[DFT (LDA)] intermetallic FeGa (P6/mmm): magnetic moment = 0.77 μB/atom
[DFT (r2SCAN)] MnTiF6 (manganese titanium fluoride) (Fm-3m): magnetic moment = 0.62 μB/atom
[DFT (r2SCAN)] Mn6SSe2Te3 (Pm) (remark: not the ground state): magnetic moment = 2.50 μB/atom
[DFT (PBEsol)] intermetallic ScRuNiGa (F-43m), using the ScRuNiAl cell parameters: magnetic moment = 0.00 μB/atom
[hybrid DFT (HSE06)] Zr2CrN (zirconium chromium nitride) (R-3m): magnetic moment = 1.08 μB/atom
[DFT (PBEsol)] intermetallic PdNi2Al (P4/mmm), at a pressure of 7.5 GPa: magnetic moment = 0.15 μB/atom
[HISS] VTe2 (vanadium telluride) (P-3m1): magnetic moment = 0.54 μB/atom
[DFT (PBEsol)] intermetallic TiNbMn2 (P4/mmm): magnetic moment = 0.09 μB/atom
[DFT (r2SCAN)] Gd3AlC (Pm-3m), -3.6% biaxial strain in the (001) plane, other dimensions held: magnetic moment = 4.25 μB/atom
[r²SCAN+rVV10] intermetallic Fe5Al3 (Im-3m): magnetic moment = 1.49 μB/atom
[hybrid DFT (HSE06)] Ba3CoO6 (C2/m): magnetic moment = 0.30 μB/atom
[hybrid DFT (HSE06)] Ca2VO3 (calcium vanadium oxide) (Immm), -0.8% uniaxial deformation along [010]: magnetic moment = 0.00 μB/atom
[DFT (r2SCAN)] SrFe2Sb2 (strontium iron antimonide) (P-3m1), using the SrMn2Sb2 cell parameters (remark: doubtful: it relaxed to a cell whose proportions differ from the given one's by over 8%): magnetic moment = 1.48 μB/atom
[rev-vdW-DF2] TaFeTeSe2 (Pm) (remark: not the ground state): magnetic moment = 0.46 μB/atom
[DFT (LDA)] LiRuF6 (lithium ruthenium fluoride) (R-3): magnetic moment = 0.38 μB/atom
[DFT (r2SCAN)] D019 SnFe3 (P6_3/mmc), biaxially strained by -1.2% in the (0001) plane: magnetic moment = 1.98 μB/atom; vs measured: unstrained SnFe3 (P63/mmc): saturation moment per atom 1.7 μB (single crystal, 2 K, SQUID magnetometry)
[hybrid DFT (HSE06)] Cs3CuF6 (cesium copper fluoride) (P-1), at a pressure of 6 GPa: magnetic moment = 0.20 μB/atom
[DFT (LDA)] Fe2Co3Ge (iron cobalt germanide) (P-3m1): magnetic moment = 1.70 μB/atom
[hybrid DFT (HSE06)] SrRuTeO6 (P312), -2.4% uniaxial strain along [0001], other dimensions held: magnetic moment = 0.22 μB/atom
[PBEsol+SOC] Cr3Si (Fm-3m) (remark: doubtful): magnetic moment = 0.46 μB/atom
[HISS] V2ZrS4Se2 (P-3m1): magnetic moment = 0.25 μB/atom
[DFT (PBEsol)] intermetallic Sc2VMoGa2 (P-4m2) (remark: doubtful): magnetic moment = 0.06 μB/atom
[DFT (PBEsol)] NdOF (P4/nmm): magnetic moment = 1.00 μB/atom
[DFT (PBEsol)] Nb3CrC4 (niobium chromium carbide) (Pm-3m), biaxially strained by -2% in the (001) plane: magnetic moment = 0.25 μB/atom
[DFT (r2SCAN)] FeNi2Ge (iron nickel germanide) (Fm-3m): magnetic moment = 0.89 μB/atom
[mBEEF] intermetallic Pt2Fe5Pd (I4/mmm): magnetic moment = 2.05 μB/atom
[DFT (PBEsol)] B2 FeCo (Pm-3m), under biaxial strain of +2.4% in the (110) plane, other dimensions fixed: magnetic moment = 2.27 μB/atom; vs measured: unstrained FeCo (Pm-3m): saturation moment per atom 2.42 μB (ordered alloy)
[PBEsol+U+SOC] CrAlH6 (chromium aluminum hydride) (R-3): magnetic moment = 0.37 μB/atom
[PBEsol+SOC] MgCrBr6 (magnesium chromium bromide) (R-3): magnetic moment = 0.26 μB/atom
[DFT (PBEsol)] intermetallic WFe2Ni (P4/mmm), at a pressure of 5 GPa: magnetic moment = 0.00 μB/atom
[optB86b-vdW] intermetallic FeIr7 (Fm-3m) (remark: not the ground state): magnetic moment = 0.41 μB/atom
[DFT (PBEsol)] intermetallic Nb3CrRu4 (Im-3m): magnetic moment = 0.47 μB/atom